Relaxed structures from a DFT study of Si on O's site in BaTiO3 (R3m)

They can include metastable forms and reference structures, such as a clean host or a free molecule. Learned potentials proposed many of the starting structures, and made any amorphous part.

A periodic cell (Ba12O35SiTi12, charge -2), relaxed in r2SCAN:
60
Lattice="-5.6797 6.5584 -4.6628 2.8399 8.198 4.6628 5.6797 6.5584 -4.6628" pbc="T T T"
O -2.813 9.848 -6.961
Ba -0.014 9.833 -6.955
O 1.416 12.286 -6.95
O 0.101 14.653 -6.994
O 2.831 9.83 -6.925
O -1.379 12.302 -6.928
Ti -0.051 13.162 -5.872
Ti -2.808 8.174 -5.786
Ti 2.826 8.224 -5.776
O 4.337 8.942 -4.729
O -4.124 8.966 -4.69
Ba 2.766 11.504 -4.71
O -1.399 13.966 -4.657
Ba 2.82 21.273 -4.66
O -2.834 6.554 -4.614
Ba -0.008 6.598 -4.603
O 2.854 6.554 -4.606
O -1.391 9.003 -4.629
O 1.476 9.019 -4.597
O 0.003 11.444 -4.588
Ba -2.805 11.498 -4.65
O 1.448 13.946 -4.592
O 4.266 13.91 -4.569
O 2.849 16.4 -4.611
Ba 0.07 16.351 -4.502
Ti 5.796 9.762 -3.636
Ti -2.939 4.914 -3.48
Ti -0.027 9.887 -3.429
Ti 2.814 14.713 -3.441
Ba -0.013 3.274 -2.304
O 1.426 5.754 -2.264
Ba 2.757 8.098 -2.305
Ba -2.81 8.18 -2.277
O 0 8.198 -2.268
O -4.136 10.62 -2.333
O -1.421 10.645 -2.29
O -2.824 13.086 -2.266
Ba -0.068 13.14 -2.316
Ba 5.734 13.24 -2.306
O -1.394 15.568 -2.292
O 1.46 15.579 -2.277
O 4.278 15.591 -2.26
O -1.405 5.767 -2.242
O 1.297 10.693 -2.229
Si 4.292 10.659 -2.243
O 2.75 13.199 -2.235
Ti -0.02 6.496 -1.155
Ti -2.908 11.443 -1.196
Ti 2.612 11.558 -1.059
O 0.093 4.906 -0.047
O 7.06 12.28 0.016
O 1.452 7.389 0.069
Ba -0.071 9.814 0.058
O 2.753 9.852 0.138
O -1.413 12.311 0.08
O 1.328 12.363 0.155
O 4.207 12.394 0.174
Ti 2.79 8.269 1.166
Ti 5.608 13.072 1.157
O 1.435 9.004 2.364

A periodic cell (Ba12O35SiTi12, charge +2), relaxed in r2SCAN with forces of up to 0.17 eV/Å left:
60
Lattice="-5.6797 6.5584 -4.6628 2.8399 8.198 4.6628 5.6797 6.5584 -4.6628" pbc="T T T"
O 2.79 9.828 -6.966
Ba -0.036 9.847 -6.949
O 1.412 12.347 -6.946
O -1.371 12.39 -6.867
O -2.814 9.8 -6.837
Ti -2.843 8.175 -5.796
Ti -0.093 13.019 -5.649
O 4.162 8.989 -4.788
O -2.825 6.503 -4.557
O 2.835 6.54 -4.613
Ba 5.629 6.52 -4.627
O -4.066 8.945 -4.565
O -1.358 9.027 -4.556
O 1.385 9.041 -4.61
Ba -2.842 11.492 -4.63
O -0.005 11.506 -4.586
Ba 2.803 11.499 -4.646
O -1.388 13.935 -4.567
O 1.429 13.941 -4.59
O 4.251 13.941 -4.617
O 2.826 16.351 -4.536
O 1.433 18.91 -4.497
Ba 0.087 16.314 -4.203
Ti -2.958 5.004 -3.452
Ti -0.007 9.707 -3.513
Ti 2.854 14.752 -3.542
Ba 5.688 13.252 -2.356
O -1.422 5.768 -2.294
O 1.403 5.798 -2.298
Ba 2.786 8.145 -2.322
Ba -2.917 8.243 -2.253
O -0.017 8.234 -2.287
O 5.493 8.64 -2.326
O 1.529 10.637 -2.262
O 2.936 13 -2.272
O 4.255 15.571 -2.285
O -1.548 10.683 -2.235
O -2.885 13.089 -2.222
Ba -0.028 13.091 -2.249
O 1.462 15.499 -2.186
O -1.401 15.565 -2.166
Si 5.164 10.311 -2.089
O 6.822 10.782 -1.995
Ti -0.04 6.524 -1.253
Ti 5.61 16.417 -1.293
Ti 2.73 11.529 -1.123
Ti -2.848 11.552 -1.133
O 0.029 4.927 -0.135
Ba -0.047 9.85 -0.017
O 1.441 12.265 0.035
Ba 2.832 14.734 0.004
O 1.465 7.396 0.061
O 2.874 9.782 0.089
O -1.444 12.314 0.075
O 4.309 12.311 0.108
Ti -0.016 3.175 0.489
Ti 2.766 8.229 1.123
Ti 5.653 13.148 1.091
Ba 2.83 11.485 2.158
O 1.381 9.031 2.343

A periodic cell (Ba12O35SiTi12, charge +4), relaxed in r2SCAN with forces of up to 0.22 eV/Å left:
60
Lattice="-5.6797 6.5584 -4.6628 2.8399 8.198 4.6628 5.6797 6.5584 -4.6628" pbc="T T T"
O -2.853 9.77 -6.908
Ba 0.035 9.849 -6.947
O 2.808 9.826 -6.917
O -1.445 12.279 -6.934
O 1.384 12.295 -6.945
O -0.034 14.724 -6.937
Ti -2.709 8.23 -5.774
Ti 0.065 13.22 -5.824
Ba 2.824 11.506 -4.655
O -2.877 6.538 -4.572
Ba 0.054 6.571 -4.637
O -4.226 8.995 -4.603
O -1.443 8.989 -4.596
O 1.374 9.037 -4.581
O 4.232 8.988 -4.629
O -0.047 11.421 -4.575
Ba -2.822 11.524 -4.629
O 1.395 13.861 -4.629
O 4.231 13.921 -4.559
O 2.819 16.317 -4.557
O 1.447 18.837 -4.542
Ba 0.205 16.185 -4.265
Ti 5.713 9.714 -3.794
Ti 0.001 9.857 -3.578
Ti 2.968 14.748 -3.486
Ti 3.049 4.981 -3.444
Ti -2.841 5.092 -3.396
Ba 5.853 13.466 -2.415
O -1.483 5.724 -2.3
O 1.364 5.679 -2.329
O -0.033 8.134 -2.266
Ba -2.815 8.23 -2.25
Ba 2.816 8.176 -2.342
O -1.593 10.641 -2.259
O 1.323 10.646 -2.272
O 2.798 13.03 -2.26
O -2.892 13.059 -2.257
Ba -0.08 13.144 -2.325
O 4.239 15.578 -2.271
O 1.412 15.523 -2.159
O 6.377 10.752 -2.089
Si 4.802 10.962 -1.755
Ti 0.113 6.595 -1.222
Ti 5.701 16.491 -1.248
Ti -2.719 11.596 -1.058
Ti 2.449 11.558 -1.15
O 4.456 11.896 -0.472
O 1.408 7.348 -0.036
O 4.239 7.399 0.048
Ba -0.054 9.823 0.005
O 2.817 9.822 -0.007
O -1.431 12.278 0.028
Ba -2.825 14.752 -0.016
O -0.031 4.818 0.051
O 1.387 12.315 0.088
O 5.665 14.648 0.075
Ti 2.946 8.294 1.103
Ba 2.882 11.481 2.273
O 4.184 8.984 2.355
O 1.39 9.123 2.374

A periodic cell (Ba12O35SiTi12, charge -1, atomic moments summing to 0.5 μB), relaxed in r2SCAN:
60
Lattice="-5.6797 6.5584 -4.6628 2.8399 8.198 4.6628 5.6797 6.5584 -4.6628" pbc="T T T"
Ba -0.024 9.835 -6.96
O -2.814 9.854 -6.969
O 0.111 14.635 -6.999
O 2.843 9.83 -6.915
O -1.381 12.298 -6.929
O 1.43 12.275 -6.944
Ti -0.067 13.16 -5.876
Ti 2.772 8.211 -5.798
O -4.086 8.992 -4.665
O 4.356 8.991 -4.664
Ba -2.81 11.5 -4.655
Ba 2.762 11.505 -4.706
O -1.397 13.97 -4.656
O -2.833 6.561 -4.613
Ba -0.014 6.589 -4.602
O 2.862 6.559 -4.608
O -1.354 9.014 -4.608
O 1.484 9.02 -4.595
O 0.015 11.442 -4.58
O 1.451 13.948 -4.584
O 4.264 13.912 -4.559
O 2.849 16.397 -4.604
Ba 0.069 16.338 -4.496
Ti 5.79 9.736 -3.698
Ti -2.957 4.915 -3.472
Ti -0.076 9.863 -3.467
Ti 2.798 14.698 -3.468
Ba -0.018 3.276 -2.32
O 1.429 5.751 -2.291
Ba 2.753 8.095 -2.307
Ba -2.816 8.181 -2.278
O 0.013 8.2 -2.261
O -4.164 10.632 -2.311
O -1.402 10.639 -2.294
O -2.824 13.081 -2.261
Ba -0.083 13.127 -2.322
Ba 5.731 13.252 -2.31
O -1.379 15.579 -2.269
O 1.452 15.597 -2.266
O -1.401 5.776 -2.236
O 1.368 10.702 -2.221
Si 4.327 10.668 -2.218
O 2.738 13.215 -2.23
O 4.294 15.605 -2.243
Ti -0.03 6.497 -1.167
Ti -2.942 11.453 -1.19
Ti 0.007 16.335 -1.154
Ti 2.567 11.567 -1.062
O 0.106 4.905 -0.064
Ba -0.081 9.815 0.047
O 7.08 12.276 0.012
Ba 8.489 14.707 0.002
O 1.454 7.391 0.077
O -1.4 12.312 0.085
O 4.232 12.358 0.123
O 2.744 9.848 0.153
O 1.353 12.374 0.17
Ti 2.764 8.264 1.152
Ti 5.601 13.065 1.158
O 1.444 9.011 2.387

A periodic cell (Ba12O35SiTi12, charge +1, atomic moments summing to 0.6 μB), relaxed in r2SCAN with forces of up to 0.15 eV/Å left:
60
Lattice="-5.6797 6.5584 -4.6628 2.8399 8.198 4.6628 5.6797 6.5584 -4.6628" pbc="T T T"
Ba -0.006 9.839 -6.962
O -2.797 9.819 -6.865
O 2.803 9.823 -6.909
O -1.354 12.383 -6.907
O 1.395 12.403 -6.945
Ti -0.071 13.002 -5.672
O 4.334 9.01 -4.763
Ba 0 6.557 -4.656
Ba -2.81 11.487 -4.654
Ba 2.794 11.479 -4.666
O -2.803 6.517 -4.573
O 2.856 6.52 -4.589
O -4.092 8.909 -4.585
O -1.354 9.023 -4.585
O 1.435 9.025 -4.584
O 0.006 11.508 -4.623
O -1.397 13.937 -4.584
O 4.252 13.925 -4.585
O 1.433 13.951 -4.599
O 2.863 16.344 -4.562
O 1.41 18.844 -4.594
Ba 0.134 16.356 -4.34
Ti -2.955 4.988 -3.495
Ti 2.865 14.753 -3.539
Ti -0.035 9.749 -3.429
O -1.41 5.767 -2.251
O 1.392 5.755 -2.284
Ba 2.696 8.052 -2.326
Ba -2.869 8.224 -2.276
O -0.037 8.213 -2.278
O -4.14 10.714 -2.322
O -1.399 10.672 -2.278
O 2.885 13.001 -2.254
Ba -0.039 13.127 -2.267
Ba 5.723 13.179 -2.341
O 4.275 15.562 -2.26
O 5.317 8.798 -2.198
O 1.382 10.656 -2.249
O -2.814 13.117 -2.226
O 1.475 15.525 -2.217
O -1.377 15.584 -2.228
Si 4.517 10.331 -2.111
Ti -0.041 6.502 -1.226
Ti -2.892 11.501 -1.249
Ti 0.027 16.386 -1.169
Ti 5.639 16.424 -1.235
Ti 2.631 11.54 -1.1
O 0.06 4.942 -0.086
Ba -0.05 9.839 0.034
Ba 8.486 14.724 0.006
O 1.457 7.383 0.072
O 2.796 9.798 0.131
O -1.392 12.332 0.113
O 1.381 12.287 0.118
O 4.273 12.329 0.131
Ti 0.089 3.262 0.728
Ti 2.789 8.234 1.125
Ti 5.647 13.112 1.083
Ba 2.836 11.468 2.247
O 1.392 9.013 2.385

A periodic cell (Ba12O35SiTi12, charge +3, atomic moments summing to 0.8 μB), relaxed in r2SCAN with forces of up to 0.43 eV/Å left:
60
Lattice="-5.6797 6.5584 -4.6628 2.8399 8.198 4.6628 5.6797 6.5584 -4.6628" pbc="T T T"
O 2.817 9.839 -6.947
Ba -0.004 9.857 -6.935
O -1.366 12.374 -6.864
O 1.428 12.359 -6.944
O -2.814 9.819 -6.818
Ti -2.809 8.17 -5.803
Ti -0.104 13.057 -5.67
O 4.245 9.006 -4.757
O 2.856 6.518 -4.591
Ba 5.649 6.55 -4.627
O -4.116 8.927 -4.574
O 1.382 9.06 -4.586
Ba -2.824 11.501 -4.62
O -0.002 11.523 -4.583
Ba 2.793 11.507 -4.636
O 1.45 13.951 -4.564
O 4.26 13.957 -4.604
O -2.814 6.514 -4.545
O -1.373 9.04 -4.54
O -1.396 13.926 -4.537
O 2.832 16.367 -4.549
O 1.421 18.859 -4.532
Ba 0.146 16.331 -4.143
Ti 2.897 14.745 -3.554
Ti -0.005 9.756 -3.526
Ti -2.902 5.065 -3.396
Ba 2.749 8.126 -2.357
O -1.431 5.773 -2.291
O 1.373 5.787 -2.282
O -0.028 8.233 -2.276
Ba -2.901 8.274 -2.251
O 2.94 13.009 -2.261
Ba 0.003 13.114 -2.254
Ba 5.712 13.229 -2.336
O 4.28 15.587 -2.274
O 5.457 8.5 -2.152
O 1.515 10.648 -2.249
O -1.533 10.694 -2.23
O 6.685 10.68 -2.208
O -2.886 13.082 -2.218
O 1.472 15.531 -2.154
O -1.384 15.568 -2.165
Si 5.123 10.128 -2.005
Ti -0.014 6.585 -1.277
Ti 5.66 16.425 -1.309
Ti 2.712 11.547 -1.102
Ti -2.738 11.591 -1.079
O -0.005 4.969 -0.095
Ba -0.015 9.864 -0.008
O 1.46 12.276 0.04
Ba 2.866 14.751 -0.007
O 1.464 7.403 0.055
O 2.907 9.781 0.077
O -1.439 12.315 0.065
O 4.333 12.274 0.082
Ti 0.049 3.273 0.517
Ti 2.799 8.219 1.105
Ti 5.684 13.116 1.077
Ba 2.862 11.478 2.18
O 1.399 9.048 2.353

A periodic cell (Ba12O35SiTi12, charge +6), relaxed in r2SCAN with forces of up to 0.24 eV/Å left:
60
Lattice="-5.6797 6.5584 -4.6628 2.8399 8.198 4.6628 5.6797 6.5584 -4.6628" pbc="T T T"
Ba 0.024 9.863 -6.978
O 2.8 9.799 -6.932
O 1.322 12.373 -6.939
O 1.484 17.298 -6.864
Ti 0.052 13.036 -5.756
Ba -0.087 6.596 -4.684
Ba 5.639 6.585 -4.654
Ba 2.787 11.463 -4.677
O -2.872 6.534 -4.581
O 4.201 9.023 -4.605
O -1.571 9.06 -4.619
O 1.255 9.153 -4.586
O -0.092 11.591 -4.588
O 4.198 13.949 -4.589
O 1.377 13.984 -4.62
O 2.922 16.405 -4.593
Ba 0.417 16.619 -4.374
Ti 5.604 9.827 -3.672
Ti -0.294 9.735 -3.628
Ti 2.915 14.748 -3.558
Ti 2.982 4.995 -3.478
Ba 2.39 7.973 -2.656
Ba -0.026 3.294 -2.323
O 4.184 5.826 -2.272
Ba -2.941 8.212 -2.299
O -0.131 8.303 -2.325
O -1.362 10.76 -2.282
O 2.811 12.997 -2.309
Ba 5.678 13.104 -2.299
Ba -0.028 13.225 -2.333
O 4.245 15.561 -2.276
O 2.804 3.314 -2.242
O -1.486 5.756 -2.25
O 1.249 5.754 -2.25
O 1.379 15.619 -2.212
O 5.381 8.428 -2.086
O 4.097 10.437 -2.136
Ti -2.789 11.462 -1.256
Ti -0.08 16.398 -1.27
Ti 5.637 16.425 -1.302
Ti -0.137 6.476 -1.214
Si 4.162 9.078 -1.134
Ti 2.952 11.734 -0.968
O 2.941 9.771 -0.2
O 4.195 7.73 -0.145
Ba 2.729 4.965 -0.028
Ba -0.042 9.831 0
O 1.412 12.227 -0.013
O 5.619 14.712 0.019
O 1.304 2.474 0.111
O -0.11 4.93 0.091
O 1.407 7.43 0.067
O -1.396 12.349 0.062
O 4.268 12.313 0.063
O 7.116 12.4 0.101
Ti -0.088 13.17 1.078
Ti 2.654 8.124 1.245
O 2.867 6.616 2.318
O 1.39 9.059 2.33
O 4.248 9.08 2.364

A periodic cell (Ba12O35SiTi12, charge +5, atomic moments summing to 0.7 μB), relaxed in r2SCAN with forces of up to 0.16 eV/Å left:
60
Lattice="-5.6797 6.5584 -4.6628 2.8399 8.198 4.6628 5.6797 6.5584 -4.6628" pbc="T T T"
Ba 0.039 9.856 -6.964
O -1.365 12.295 -6.956
O -2.763 9.717 -6.9
O 2.811 9.82 -6.914
O 1.42 12.303 -6.921
O 0.05 14.741 -6.899
Ti 0.088 13.2 -5.865
Ba -5.618 6.612 -4.661
Ba -2.767 11.479 -4.701
Ba 2.837 11.507 -4.688
O 1.471 18.844 -4.659
O -2.854 6.523 -4.575
O 2.908 6.502 -4.606
O -1.413 8.932 -4.63
O -4.218 9.035 -4.57
O 1.396 8.994 -4.611
O 4.242 9.062 -4.563
O -0.019 11.396 -4.596
O -1.396 13.943 -4.613
O 1.457 13.877 -4.554
O 4.222 13.948 -4.562
O 2.804 16.369 -4.613
Ba 0.14 16.247 -4.436
Ti 5.698 9.787 -3.768
Ti -0.001 9.775 -3.662
Ti 2.903 14.84 -3.594
Ti 3.065 5.025 -3.524
Ti -2.798 5.092 -3.389
Ba 5.969 13.482 -2.527
O -1.434 5.718 -2.285
O 1.451 5.718 -2.331
O -0.023 8.112 -2.298
Ba 2.859 8.14 -2.338
Ba -2.775 8.196 -2.311
O 1.227 10.531 -2.314
O -1.661 10.648 -2.269
O -2.812 13.122 -2.31
Ba -0.006 13.106 -2.349
O -1.411 15.532 -2.321
O 4.271 15.551 -2.291
O 3.2 12.577 -2.16
O 1.464 15.444 -2.22
O 5.499 10.877 -2.108
Si 4.327 11.673 -1.412
Ti 0.157 6.573 -1.254
Ti 5.699 16.476 -1.269
Ti 0.144 16.396 -1.179
Ti 2.151 11.18 -0.955
Ti -2.642 11.646 -1.039
O 1.461 7.366 -0.055
O 0.041 4.862 0.007
Ba -0.155 9.739 0.032
O 2.788 9.767 0.035
O -1.392 12.295 0.044
Ba 2.919 14.701 0
O 4.462 12.211 0.074
O 1.328 12.337 0.13
Ti 3.026 8.173 1.178
Ba 2.921 11.485 2.31
O 1.44 9.146 2.405

A periodic cell (Ba12O35SiTi12, charge +4), relaxed in r2SCAN with forces of up to 0.43 eV/Å left:
60
Lattice="-5.6797 6.5584 -4.6628 2.8399 8.198 4.6628 5.6797 6.5584 -4.6628" pbc="T T T"
Ba 0.016 13.135 -9.299
O 1.397 12.329 -7.122
O -2.795 9.792 -6.921
O -1.401 12.297 -6.935
Ti -0.094 13.27 -5.839
Ba 2.698 11.664 -5.101
O -2.816 6.55 -4.654
O 1.389 8.949 -4.713
Ba -2.78 11.489 -4.659
O 1.427 13.969 -4.671
O 4.218 13.956 -4.651
Ba 0 6.579 -4.636
O 2.877 6.591 -4.557
O -1.392 8.998 -4.624
O 0.021 11.421 -4.643
O -1.373 13.93 -4.643
Ba 0.026 16.395 -4.608
O 2.857 16.389 -4.646
Ti 0.03 9.806 -3.681
Ti 2.857 14.823 -3.718
O 3.954 9.911 -3.635
Ti 2.999 4.968 -3.494
Ti 5.942 9.929 -3.469
Si 3.173 10.853 -2.552
O 1.562 10.473 -2.482
O -1.394 5.735 -2.356
Ba -2.779 8.236 -2.396
O 3.049 12.527 -2.444
Ba 0.097 13.069 -2.383
Ba 2.843 18.061 -2.37
O 0.008 8.132 -2.267
O 5.636 8.231 -2.284
O -1.416 10.684 -2.278
O -2.792 13.097 -2.264
Ba 5.727 13.138 -2.31
O 1.461 15.515 -2.308
O 4.238 15.466 -2.333
O 1.385 5.719 -2.2
Ba 2.739 7.984 -2.209
O 7.063 10.681 -2.233
O -1.354 15.552 -2.238
O 5.709 17.89 -2.244
Ba -0.018 3.3 -2.097
Ti 5.475 16.31 -1.309
Ti 0.075 16.363 -1.32
Ti -0.009 6.531 -1.248
Ti -2.684 11.528 -1.203
Ti 2.89 11.528 -0.432
Ba 0.029 9.816 -0.044
O -1.43 12.29 0.007
O 1.305 12.333 0.03
O 1.34 2.467 0.063
O 0.06 4.95 0.119
O 7.078 12.34 0.075
O 1.479 7.442 0.157
O 4.324 12.36 0.209
O 2.846 9.861 0.314
Ti -0.069 13.26 1.056
Ti 2.767 8.166 1.297
O 1.447 8.997 2.497

A periodic cell (Ba12O35SiTi12, charge +3, atomic moments summing to 0.8 μB), relaxed in r2SCAN with forces of up to 0.19 eV/Å left:
60
Lattice="-5.6797 6.5584 -4.6628 2.8399 8.198 4.6628 5.6797 6.5584 -4.6628" pbc="T T T"
O 1.352 12.367 -7.028
O -2.817 9.784 -6.885
O -1.413 12.317 -6.906
Ti -0.068 13.083 -5.766
Ba 2.723 11.496 -5.09
O -2.853 6.567 -4.608
Ba 0.028 6.573 -4.64
Ba 5.645 6.578 -4.643
O -1.384 9.018 -4.601
O 1.399 9.066 -4.63
O 4.252 9.091 -4.552
Ba -2.848 11.44 -4.641
O 0.019 11.546 -4.649
O -1.409 13.945 -4.592
O 1.461 13.952 -4.634
Ba 0.063 16.385 -4.613
O 2.86 16.39 -4.617
O 2.822 6.521 -4.546
Ti -0.042 9.693 -3.584
Ti 2.895 14.757 -3.635
Ti 2.929 4.967 -3.484
Ti 5.72 9.723 -3.534
Si 3.433 11.32 -2.538
O 3.066 12.943 -2.441
Ba 2.82 18.006 -2.352
O -1.368 5.802 -2.304
Ba 2.802 8.121 -2.301
Ba -2.839 8.21 -2.347
O 0.046 8.31 -2.321
O 5.606 8.33 -2.257
O -1.4 10.707 -2.263
O -2.796 13.111 -2.254
Ba 0.078 13.074 -2.339
Ba 5.809 13.203 -2.281
O 1.439 15.525 -2.272
O 4.284 15.556 -2.274
O 5.666 17.97 -2.319
O 1.409 5.771 -2.212
O 1.893 10.723 -2.24
O 7.094 10.717 -2.241
O -1.365 15.547 -2.237
Ba 0.005 3.268 -2.083
Ti 0.028 16.338 -1.293
Ti 5.651 16.405 -1.261
Ti -0.009 6.453 -1.167
Ti -2.812 11.432 -1.236
Ti 2.761 11.448 -0.388
O -1.42 7.445 0.001
Ba -0.024 9.799 0.011
O -1.44 12.327 0.046
O 1.389 2.482 0.092
O -0.023 5.001 0.058
O 1.486 7.424 0.116
O 7.056 12.325 0.099
O 1.288 12.391 0.094
O 4.246 12.311 0.235
O 2.872 9.792 0.257
Ti -0.156 13.215 1.057
Ti 2.859 8.059 1.212
O 1.412 9.024 2.46

A periodic cell (Ba12O35SiTi12, charge +2), relaxed in r2SCAN with forces of up to 0.13 eV/Å left:
60
Lattice="-5.6797 6.5584 -4.6628 2.8399 8.198 4.6628 5.6797 6.5584 -4.6628" pbc="T T T"
Ba 0.005 9.839 -6.981
O -2.87 9.81 -6.93
O 2.815 9.83 -6.866
O -1.4 12.224 -6.919
O 1.391 12.296 -6.906
O -0.011 14.676 -6.909
O 1.419 17.219 -6.887
Ti -0.038 13.141 -5.867
Ba 2.8 11.498 -4.691
O -2.865 6.567 -4.59
Ba -0.029 6.764 -4.584
O 4.265 8.967 -4.589
O -1.409 9.068 -4.569
O -1.413 13.843 -4.593
O 1.457 13.985 -4.598
O 4.251 13.988 -4.581
Ba 0.107 16.361 -4.583
O 2.88 16.445 -4.621
O 1.385 18.832 -4.605
O 1.393 9.026 -4.55
O 0.039 11.446 -4.532
Ti 5.659 9.733 -3.613
Ti -0.048 9.832 -3.601
Ti 2.884 14.812 -3.615
Ti -2.989 5 -3.511
Ba 2.718 7.785 -2.443
Ba -0.026 3.272 -2.292
Ba -2.862 8.214 -2.329
O -2.836 13.114 -2.301
Ba -0.043 13.134 -2.348
Ba 5.713 13.139 -2.325
O 2.865 13.371 -2.291
O -1.404 15.578 -2.298
O 1.384 15.643 -2.253
O 4.292 15.644 -2.283
O 1.292 5.673 -2.182
O -1.453 5.796 -2.223
O 0.004 8.191 -2.227
O -1.391 10.696 -2.245
O 1.825 10.738 -2.168
Si 3.432 10.281 -1.734
Ti -0.043 16.36 -1.272
Ti 5.678 16.412 -1.285
Ti -0.074 6.545 -1.223
Ti -2.834 11.429 -1.233
Ti 2.714 12.226 -0.93
O 3.034 9.648 -0.187
Ba 2.793 4.866 0.01
Ba 0.058 9.86 -0.022
O 5.682 14.651 0.04
Ba 8.485 14.737 -0.037
O 1.382 2.442 0.065
O 1.442 7.355 0.084
O -1.445 12.349 0.077
O -0.108 4.847 0.187
O 1.271 12.31 0.235
O 4.234 12.393 0.152
Ti 2.83 8.07 1.095
Ti 5.751 13.05 1.117
O 1.422 9.057 2.324

A periodic cell (Ba26O77SiTi26, charge -2), relaxed in r2SCAN:
130
Lattice="-2.8399 11.4772 -4.6628 -8.5196 -1.6396 -9.3255 -5.6797 6.5584 9.3255" pbc="T T T"
Ba -11.351 9.802 -13.958
O -9.915 4.115 -11.554
O -9.935 8.974 -11.546
Ti -11.363 9.84 -10.537
O -8.416 3.236 -9.361
Ba -8.544 8.188 -9.291
O -9.963 5.717 -9.192
O -11.359 8.178 -9.207
O -12.807 10.706 -9.239
O -9.911 10.671 -9.198
O -7.129 10.666 -9.198
Ti -8.427 1.581 -8.358
Ti -11.391 6.52 -8.173
Ti -8.495 11.475 -8.18
O -6.952 2.437 -6.957
Ba -8.482 5.024 -6.964
Ba -11.37 9.848 -6.975
Ba -5.695 9.838 -6.953
O -8.428 -0.134 -6.948
Si -9.903 2.428 -6.855
O -5.677 4.906 -6.88
O -11.477 5.038 -6.86
O -12.822 7.439 -6.887
O -9.909 7.418 -6.865
O -7.117 7.419 -6.869
O -8.517 9.832 -6.872
O -12.76 12.313 -6.863
O -9.951 12.31 -6.851
Ti -5.717 3.266 -5.892
Ti -8.535 8.224 -5.856
Ti -11.349 13.142 -5.817
Ti -11.563 3.401 -5.733
O -7.146 4.087 -4.583
Ba -5.701 6.542 -4.625
Ba -11.382 6.606 -4.618
O -12.753 9.049 -4.555
O -9.949 9.049 -4.555
Ba -14.198 11.492 -4.631
O -11.346 11.459 -4.55
Ba -8.52 11.504 -4.63
O -9.936 13.945 -4.551
Ba -8.449 1.595 -4.484
O -5.672 1.617 -4.544
O -4.231 4.124 -4.54
O -10.001 4.197 -4.459
O -8.519 6.552 -4.55
O -7.084 9.033 -4.538
O -4.293 9.016 -4.532
O -5.684 11.438 -4.544
O -15.606 13.933 -4.536
O -12.792 13.929 -4.536
Ti -2.856 4.929 -3.561
Ti -8.586 4.931 -3.534
Ti -5.677 9.817 -3.543
Ti -11.367 9.861 -3.54
Ti -14.217 14.755 -3.505
Ba -14.195 8.207 -2.356
Ba -11.375 3.283 -2.251
Ba -5.693 3.289 -2.296
Ba -8.528 8.198 -2.301
Ba -2.838 8.2 -2.275
O -12.771 10.682 -2.262
Ba -5.746 13.019 -2.302
Ba -11.366 13.128 -2.301
O -4.249 0.833 -2.219
O -8.518 3.255 -2.209
O -2.848 3.256 -2.229
O -9.919 5.748 -2.212
O -12.765 5.751 -2.232
O -7.075 5.765 -2.212
O -4.303 5.77 -2.228
O -11.34 8.178 -2.247
O -5.696 8.19 -2.217
O -9.925 10.672 -2.212
O -7.145 10.653 -2.202
O -4.249 10.651 -2.216
O -14.188 13.077 -2.21
O -8.534 13.078 -2.207
O -12.778 15.583 -2.2
Ti -2.819 1.669 -1.197
Ti -11.374 6.565 -1.221
Ti -5.713 6.576 -1.216
Ti -14.197 11.439 -1.212
Ti -8.529 11.473 -1.205
O -1.346 2.388 -0.039
Ba -8.528 4.918 0.034
Ba -2.887 4.952 -0.036
O -12.627 7.287 0.043
Ba -11.333 9.845 0.015
Ba -5.675 9.85 0.038
O -4.259 2.491 0.127
O -11.335 4.854 0.11
O -5.701 4.905 0.105
O -9.881 7.395 0.108
O -7.11 7.402 0.118
O -4.254 7.402 0.106
O -8.524 9.825 0.117
O -12.751 12.313 0.122
O -9.969 12.313 0.126
O -7.096 12.304 0.122
O -11.369 14.732 0.126
Ba -8.566 14.752 0.055
O -5.795 14.753 0.217
Ti -8.547 8.217 1.124
Ti -11.365 13.119 1.126
Ti -5.701 13.149 1.129
Ti -5.653 3.335 1.163
O -7.172 4.105 2.44
Ba -11.342 6.536 2.366
Ba -5.738 6.595 2.36
O -9.908 9.032 2.441
O -7.078 9.048 2.448
Ba -8.531 11.48 2.364
O -4.422 4.139 2.457
O -8.532 6.533 2.453
O -5.695 11.471 2.454
O -9.934 13.944 2.461
O -7.15 13.937 2.479
O -8.553 16.365 2.472
Ti -5.694 9.858 3.437
Ti -8.524 4.923 3.462
Ti -8.53 14.747 3.462
Ba -8.543 8.212 4.691
O -7.123 5.747 4.771
O -5.711 8.193 4.773
O -7.128 10.689 4.777
O -8.537 13.102 4.789
O -4.378 5.779 4.861
Ti -5.754 6.596 5.821
O -7.144 7.366 7.073
